{"formula": "Y2NiRu", "sg": "P4/mmm, tetragonal", "xc": "r²SCAN", "average volume per atom [Å³/atom]": 19.4}
{"formula": "Hg7O3Cl2", "sg": "Pbcm", "xc": "r²SCAN", "average volume per atom [Å³/atom]": 22.7, "experimental value": "volume = 22.09 Å³/atom (diffraction)"}
{"formula": "Rb2CrF8", "sg": "C2/m, monoclinic", "xc": "r²SCAN", "average volume per atom [Å³/atom]": 19.3}
{"formula": "Nb2MnCo3", "sg": "R-3m", "xc": "r²SCAN", "average volume per atom [Å³/atom]": 13.2}
{"formula": "YScNiCu", "sg": "F-43m", "xc": "r²SCAN", "average volume per atom [Å³/atom]": 18.1}
{"formula": "YMn2Se4", "sg": "Cmcm", "xc": "r²SCAN", "average volume per atom [Å³/atom]": 22.0}
{"formula": "C9H13Ga", "sg": "P-1, triclinic", "xc": "r2SCAN+rVV10", "average volume per atom [Å³/atom]": 9.1, "experimental value": "volume = 9.68 Å³/atom (100 K, diffraction)"}
{"formula": "Y2Ti4In3C3", "sg": "C2/c, monoclinic", "xc": "r²SCAN", "average volume per atom [Å³/atom]": 16.9}
{"formula": "Tl2TmInBr6", "sg": "R3, rhombohedral", "xc": "r2SCAN+rVV10", "average volume per atom [Å³/atom]": 34.8}
{"formula": "CaAu2InAl", "sg": "P4/nmm, tetragonal", "xc": "r²SCAN", "average volume per atom [Å³/atom]": 21.8}
{"formula": "Ti12Nb6Ir", "sg": "R-3, rhombohedral", "xc": "r²SCAN", "average volume per atom [Å³/atom]": 17.6}
{"formula": "Pd6Ag5As", "sg": "Immm, orthorhombic", "xc": "r²SCAN", "average volume per atom [Å³/atom]": 16.0}